Calculated properties

| Crystal | Symmetry | Case | Method | Cell volume per atom [Å3/atom] | experiment |
|---|---|---|---|---|---|
| B2 ruthenium aluminide | Pm-3m, no. 221 | - | hybrid DFT (HSE06) | 13.1 | volume 13.39 Å³/atom (diffraction) |
| rhombohedral Pb₂SeTe | R3m, no. 160 | - | HISS | 41.7 | - |
| tetragonal Nb₃WMo₄ | P4/mmm, no. 123 | - | DFT (r2SCAN) | 16.4 | - |
| LuSb2O4Cl | P4/mmm | - | MS0 | 15.3 | - |
| monoclinic Ba₂BiTaO₆ | C2/m, no. 12 | +1% uniaxial strain along [001] | DFT (PBEsol) | 15.6 | - |
| CdSiPBi | I212121 | - | r2SCAN+D4 | 26.4 | - |
| monoclinic SbN₂S₂ | C2/m, no. 12 | - | rVV10 | 23.2 | - |
| Pt6SiGe3 | C2/m | -0.8% uniaxial strain along [100] | PET-OMAD-S (machine-learned potential) | 15.5 | - |
| tetragonal Ca₂TeH₂ | I4/mmm, no. 139 | - | PET-MAD-S 1.6 (machine-learned potential) | 18.9 | - |
| Si5CGe4 | R3m | -1% uniaxial strain along [0001] | SevenNet-l3i5 (machine-learned potential) | 19.5 | - |
| tetragonal Sc₂Te | I4/mmm, no. 139 | +3% biaxial strain in the (001) plane | PET-OMat-S (machine-learned potential) | 23.7 | - |
| rhombohedral InAsO₂ | R-3m, no. 166 | - | optB86b-vdW | 14.8 | - |